{"formula": "PdAl2", "case": "(110) film, about 15 Å thick, with Cd for the outermost Al", "xc": "rMGGAC", "remark": "doubtful", "density of states within about 0.2 eV of the Fermi energy [states/eV per atom]": 0.391}
{"formula": "triiron silicide (Fe3Si)", "sg": "P63/mmc, hexagonal", "case": "indium replacing silicon, In doping level: 16.7%", "xc": "HSE06", "density of states within about 0.4 eV of the Fermi energy [states/eV per atom]": 0.358, "spin polarization near E_F [%]": -30.67, "net μ_spin per cell [Bohr magnetons]": 50.82, "maximum spin magnetic moment on a single atom [Bohr magnetons]": 3.013}
{"formula": "monoclinic Ba2BiTaO6", "case": "hydrogen replacing oxygen (4-fold site), 1 of 18 replaced", "xc": "HSE06", "theoretical maximum gap around the Fermi energy [eV]": 1.927, "theoretical electronic gap between occupied and empty levels [eV]": 1.185, "net μ_spin per cell [Bohr magnetons]": 1, "maximum spin magnetic moment on a single atom [Bohr magnetons]": 0.186, "observed": "Ba2BiTaO6 (R-3): band gap = 3.2 eV (film, 40 nm, optical absorption)"}
{"formula": "nickel metavanadate (NiV2O6)", "sg": "C2/c, monoclinic", "case": "(001) facet, d_slab = 10.6 Å", "xc": "mBEEF", "net magnetization [μ_B/atom]": 0.22}
{"formula": "BaSr3Cu2", "sg": "C2/m", "case": "(110) surface, 4.2 Å film", "xc": "vdW-DF2", "remark": "doubtful: it includes the strain energy of another functional's geometry", "E_surf [J m⁻²]": 0.38}
{"formula": "Hf4PdCu intermetallic", "sg": "P4/mmm, tetragonal", "xc": "N12", "remark": "doubtful: it includes the strain energy of another functional's geometry", "ΔH_f [eV atom⁻¹]": -0.30}
{"formula": "ErTiGe", "case": "(001) film, about 8 Å thick, with Gd for the outermost Er", "xc": "LDA+U", "density of states within about 0.2 eV of the Fermi energy [states/eV per atom]": 0.853, "spin polarization near E_F [%]": 13.73, "maximum spin magnetic moment on a single atom [Bohr magnetons]": 6.953}
{"formula": "Zn2SnSi2O8", "sg": "C2/m, monoclinic", "case": "neutral hydrogen interstitial, 26-atom supercell, elemental reference states", "xc": "PET-OMat-S (machine-learned potential)", "formation energy [eV]": 0.25}
{"formula": "TiSiGe", "sg": "P2/c", "xc": "r²SCAN", "cell volume per atom [Å³/atom]": 14.9}
{"formula": "VMoN2 (vanadium molybdenum nitride)", "sg": "P-6m2, hexagonal", "case": "(11-20) facet, d_slab = 4.2 Å", "xc": "EV93", "WF [eV]": 3.42}
{"formula": "Ba2AgSi (barium silver silicide)", "sg": "R3m, rhombohedral", "case": "(11-20) facet, d_slab = 6.8 Å", "xc": "HSE06", "density of states within about 0.2 eV of the Fermi energy [states/eV per atom]": 0.394}
{"formula": "RhGe4 (rhodium germanide)", "sg": "P3121, trigonal", "case": "lead replacing germanium (site 1 of 3), 1 of 24 replaced", "xc": "r2SCAN+SOC", "remark": "doubtful: it includes the strain energy of another functional's geometry", "substitution energy E_sub [eV]": 0.87}
{"formula": "Ag2CdGeS4", "sg": "Pna21, orthorhombic", "case": "tin replacing germanium, 1 of 4 replaced", "xc": "HSE06", "a-axis lattice constant [Å]": 13.95, "unit cell dimension b [Å]": 8.154, "cell length c [Å]": 6.674, "average distance from the dopant site to its 4 nearest neighbors [Å]": 2.400, "relative change in volume per atom [%]": 1.629}
{"formula": "CsKLiAlH6", "sg": "F-43m, cubic", "xc": "HSE06", "harmonic average of the effective mass of holes over crystal directions [m_e]": 0.687, "VRH shear modulus G [GPa]": 13.86, "Hill Young's modulus E_H [GPa]": 35.72, "highest Γ-point phonon frequency of the simulation cell [1/cm]": 1422, "Poisson's ratio (Voigt–Reuss–Hill average)": 0.288, "polycrystalline longitudinal sound velocity [km s⁻¹]": 4.235}
{"formula": "La6PtZn5 intermetallic", "sg": "C2/m, monoclinic", "case": "neutral platinum-on-zinc antisite (next to 8 La), supercell size: 36 atoms", "xc": "r2SCAN+D3(BJ)", "density of states within about 0.4 eV of the Fermi energy [states/eV per atom]": 0.742}
{"formula": "orthorhombic yttrium orthoferrite", "sg": "Pnma, orthorhombic", "case": "(001) facet, d_slab = 10.3 Å", "xc": "PBEsol", "WF [eV]": 4.13}
{"formula": "B2 IrAl", "sg": "Pm-3m", "case": "Pt substituting for Al, 1 in 16", "xc": "optB88-vdW", "density of states within about 0.4 eV of the Fermi energy [states/eV per atom]": 0.270}
{"formula": "BaSn2Te3", "sg": "P-1", "xc": "PBEsol", "ΔH_f [eV atom⁻¹]": -0.73}
{"formula": "GaBAl6N4As4", "sg": "P1", "xc": "r²SCAN", "cell volume per atom [Å³/atom]": 14.8}
{"formula": "Mo3VTe8", "sg": "P-6m2", "case": "neutral Mo vacancy (site 1 of 2), 36-atom cell", "xc": "PBEsol+DMFT", "largest long-lived d-shell local moment in the paramagnetic state [Bohr magnetons]": 0.776, "largest instantaneous d-shell moment m_inst [Bohr magnetons]": 2.017}
{"formula": "Rb2NiCl5", "sg": "I4mm", "xc": "WC", "maximum spin magnetic moment on a single atom [Bohr magnetons]": 0.648}
{"formula": "D022 TaAl3", "sg": "I4/mmm", "xc": "WC", "density of states within about 0.4 eV of the Fermi energy [states/eV per atom]": 0.183}
{"formula": "Mg3Pt12Ag", "sg": "P4/mmm", "case": "In substituting for Mg (site 1 of 2), 1 in 6", "xc": "vdW-DF3-opt2", "remark": "doubtful: it includes the strain energy of another functional's geometry", "substitution energy E_sub [eV]": 0.95}
{"formula": "FrGaP (francium gallium phosphide)", "sg": "Immm, orthorhombic", "case": "(100) facet, d_slab = 3.9 Å", "xc": "r2SCAN+SOC", "VBM depth below vacuum [eV]": 3.67}
{"formula": "Pd3Nb6S16Br2", "sg": "P1, triclinic", "case": "middle one of the dopant pairs", "xc": "r2SCAN+D3(BJ)", "density of states within about 0.4 eV of the Fermi energy [states/eV per atom]": 0.214}
{"formula": "Ba2Zn2O2SeTe", "sg": "P3m1, trigonal", "case": "(11-20) facet, d_slab = 10.5 Å", "xc": "LDA", "VBM depth below vacuum [eV]": 4.46}
{"formula": "Bi2Si3O9", "sg": "P63/m, hexagonal", "xc": "r2SCAN+D3(BJ)", "ΔH_f [eV atom⁻¹]": -2.48}
{"formula": "MgHfZr3N5 (magnesium hafnium zirconium nitride)", "sg": "Cm, monoclinic", "xc": "MACE-MPA-0 (machine-learned potential)", "ΔH_f [eV atom⁻¹]": -1.64}
{"formula": "padmaite (PdBiSe)", "case": "(001) facet, d_slab = 12.8 Å", "xc": "PBEsol", "WF [eV]": 4.49}
{"formula": "ordered In0.25Al0.25Ga0.5P0.75As0.25", "sg": "Pm, monoclinic", "xc": "PBEsol+D3(BJ)", "harmonic average of the effective mass of holes over crystal directions [m_e]": 0.217}
{"formula": "Pt2CuAl3 intermetallic", "sg": "P-4m2, tetragonal", "case": "lead replacing platinum, 1 of 8 replaced", "xc": "r²SCAN", "cell length c [Å]": 6.010, "average distance from the dopant site to its 8 nearest neighbors [Å]": 2.867, "relative change in volume per atom [%]": 4.083}
{"formula": "ordered Hg0.25Zn0.75S0.75Te0.25", "sg": "Cm, monoclinic", "case": "neutral vacancy on the mercury sublattice, supercell size: 32 atoms", "xc": "HSE06", "theoretical electronic gap between occupied and empty levels [eV]": 0.000}